PBEsol gives the (110) surface of TaNb3 [Fm-3m] (4.7 Å film) a calculated energy gap of 0.00 eV.

Measurements on Y2O3 (Ia-3) find a volume of 14.89 Å³/atom (diffraction). MACE-MPA-0 (machine-learned potential) gives A-type yttria a volume per atom of 13.9 Å³ per atom.

PBE predicts that a neutral vacancy on the bismuth sublattice (site 2 of 3) in trigonal platinum dibismuthide [No. 157] (27-atom simulation cell, Pt-rich chemical potentials) has a ΔEf of 1.14 eV.

In experiments on RbF (Fm-3m), the band gap is 10.3 eV (NaCl structure). HSE06@PBE predicts that rock-salt rubidium fluoride has a calculated min. direct gap of 7.963 eV.

r²SCAN+rVV10 predicts that a neutral chromium-on-gold antisite in monoclinic AuCrO2 [No. 12] (32-atom host supercell, chemical potentials taken from the elemental phases) (remark: doubtful: it includes the strain energy of another functional's geometry) has a ΔEf of -1.62 eV.

PBEsol predicts that sulfur-site chlorine (next to 2 Ga and 1 In) in a sheet of In3Ga3S2Se4 (dopant: Cl, 16.7%) has a calculated widest band gap in the vicinity of the Fermi level of 1.508 eV and a calculated energy separation between the highest filled and lowest empty states of 0.000 eV.

PBEsol gives nitrogen-site carbon (next to 3 Ge) in rhombohedral ordered Ge1.5Si1.5N4 [No. 146] (substitution level 1/16) an energy of substitution of 2.81 eV.

revPBE+D3(BJ) predicts that gallium-site zinc in orthorhombic ordered Ga0.125Al0.875 [No. 65] (substitution level 1/4) has a D(E) averaged from about 0.4 eV below to about 0.4 eV above EF of 0.396 states/eV per atom.

PBEsol predicts that the orthorhombic Ga3AsP2(100) surface [No. 36] (thickness t = 5.8 Å) has a surface energy σ of 0.80 J m⁻².

r2SCAN gives cubic Hg2MnReO6 [No. 225] (remark: not the ground state) a D(E) averaged from about 0.4 eV below to about 0.4 eV above EF of 0.368 states/eV per atom, a spin polarisation near the Fermi level of 38.17 % and a maximum spin magnetic moment on a single atom of 3.631 μB.

Experimentally, bulk Si (Fd-3m) has a smallest direct gap of 3.48 eV. PBEsol gives the silicon(311) surface (slab thickness 9.8 Å, H-passivated) a calculated min. direct gap of 1.346 eV.

PBE gives Mo substituting for V in Ta2VB6 [R-3m] (1 in 4) a D(E) averaged from about 0.4 eV below to about 0.4 eV above EF of 0.408 states/eV per atom.

Experimentally, ZnSe (phase not stated) has an ionisation energy of 6.82 eV (photothreshold). revPBE+D3(BJ) gives the wurtzite zinc selenide(10-10) surface [No. 186] (thickness t = 10.5 Å) an ionisation energy of 5.60 eV.

r2SCAN predicts that a neutral Sn vacancy in Li5Sn2 [R-3m] (28-atom cell) has an average outward relaxation of the first-neighbor shell around the defect of 0.057 angstrom and a maximum host-atom displacement of 0.238 angstrom.

r2SCAN gives the trigonal ZrTiNbN3(11-20) surface [No. 156] (thickness t = 6.2 Å) a D(E) averaged from about 0.2 eV below to about 0.2 eV above EF of 0.488 states/eV per atom.

r2SCAN predicts that the (11-20) surface of CdGePAs [R3m] (8.1 Å film) has a surface energy σ of 0.28 J m⁻².

MEAM (force field) predicts that the orthorhombic MnFe2(001) surface [No. 69] (thickness t = 11.9 Å) has a surface energy σ of 2.31 J m⁻².

PBE predicts that hexagonal ZrWN2 [No. 187] has a D(E) averaged from about 0.2 eV below to about 0.2 eV above EF of 0.386 states/eV per atom and an average Fermi velocity of 6.003 10⁵ m/s.

PBE+D3(BJ) predicts that trigonal ordered GaSe0.5S0.5 [No. 156] has a lattice parameter along the a axis of 3.694 angstrom and a lattice parameter c of 15.62 angstrom.

PET-OMAD-S (machine-learned potential) gives monoclinic ordered Hf0.5Ti0.5O2 [No. 12] a volume per atom of 12.5 Å³ per atom.

PBE predicts that the orthorhombic Si2CGe(110) surface [No. 26] (thickness t = 6.0 Å) has an electron affinity of 4.52 eV.

PBE+D3(BJ) predicts that tetragonal LaSn2Pb [No. 123] (remark: doubtful: it includes the strain energy of another functional's geometry) has an excess enthalpy over a mechanical mixture of Pm-3m LaSn3 and Pm-3m LaPb3 of 7.987 meV per atom.

PBE predicts that monoclinic ordered WGe0.25Si1.75 [No. 6] has a lattice parameter along the a axis of 4.574 angstrom, a b-axis length of 4.590 angstrom, a lattice parameter c of 7.942 angstrom and a β (conventional cell) of 90.20 degrees.

PBE+D3(BJ) gives oxygen-site nitrogen in spinel zinc gallate (dopant: N, 6.25%) a net μ_spin per cell of 1 μB and a maximum spin magnetic moment on a single atom of 0.215 μB.

LDA predicts that the trigonal ordered W0.5Mo0.5N(11-20) surface [No. 156] (thickness t = 5.8 Å) has a work function φ of 4.43 eV.

PET-OMAD-S (machine-learned potential) predicts that tungsten-site tantalum in tetragonal ordered W0.5Mo0.5O3 [No. 99] (substitution level 1/4) has an energy of substitution of -0.85 eV.

LDA predicts that Cu substituting for Pt in Mg2PtSi [P63/mmc] (1 in 8) has a lattice parameter along the a axis of 4.238 angstrom, a lattice parameter c of 8.397 angstrom, a ⟨dNN⟩ (dopant site, 3-fold coordination) of 2.408 angstrom and an atomic volume change ΔΩ/Ω0 of -0.309 %.

PBE predicts that the (100) surface of PdNiB [Pmn21] (6.1 Å film) has a work function φ of 4.88 eV.

PET-OMAD-S (machine-learned potential) gives trigonal CuInSSe [No. 156] a volume per atom of 22.6 Å³ per atom.

PBE+D3 gives the cubic LiAg2Cd(110) surface [No. 225] (thickness t = 11.7 Å) a work function φ of 3.98 eV.

PBE gives tellurium-site bismuth (site 1 of 2) in orthorhombic ordered Y2Se0.5S0.5Te2 [No. 44] (substitution level 1/12) (remark: doubtful: it includes the strain energy of another functional's geometry) an energy of substitution of 2.21 eV.

PBEsol gives orthorhombic FeCoB2 [No. 26] a D(E) averaged from about 0.2 eV below to about 0.2 eV above EF of 0.577 states/eV per atom, a spin polarisation near the Fermi level of -63.11 % and a maximum spin magnetic moment on a single atom of 1.030 μB.